Computed values

Within r2SCAN, VYBa$_2$O$_6$ [Fm$\bar{3}$m] is found to have a calculated E$_g$ of 1.80 eV.
Within r2SCAN, Co$_5$Si$_9$P [R3m] is found to have a calculated E$_g$ of 0.00 eV.
LiY3MgAs4 [R3m] was studied in HSE06, where its calculated E$_g$ equals 0.22 eV.
Within HSE06, Sn$_{20}$Te$_9$S$_{30}$Cl$_{20}$ [P1] is found to have a calculated E$_g$ of 0.33 eV.
Within r2SCANh, La$_8$N$_7$F$_{11}$ [C2/m] is found to have a calculated E$_g$ of 3.20 eV.
WSi$_2$As$_4$ [R3m] was studied in r2SCAN, where its calculated E$_g$ equals 0.72 eV.
In the lab, TaYO4 (P2/c) shows a band gap of 5.1 eV (powder, absorption edge and luminescence excitation). Within G0W0 with spin-orbit coupling, M'-type TaYO$_4$ is found to have a calculated E$_g$ of 6.28 eV.
Within HSE06, Ca$_4$HoO$_{10}$B$_3$ [Cm] (remark: 4f levels left out) is found to have a calculated E$_g$ of 6.24 eV.